How well do first-principles methods describe ZrNiAl-type HfRuP?

Lattice constant c. Calculations give 3.748 Å with DFT (PBEsol) and 3.783 Å with DFT (r2SCAN). In the lab it is 3.753 Å (powder X-ray diffraction).

Lattice constant a. Calculations give 6.394 Å with DFT (r2SCAN) and 6.368 Å with DFT (PBEsol). In the lab it is 6.414 Å (ordered Fe2P type).

Band gap. Calculations give 0.00 eV with revPBE, 0.00 eV with DFT (PBE), 0.00 eV with PBEsol+DMFT, 0.00 eV with rev-vdW-DF2, 0.00 eV with DFT (PBEsol), 0.00 eV with hybrid DFT (HSE06), 0.00 eV with r²SCAN+rVV10 and 0.00 eV with DFT (r2SCAN). Experiment gives 0 eV (hexagonal Fe2P type, a metal, no gap).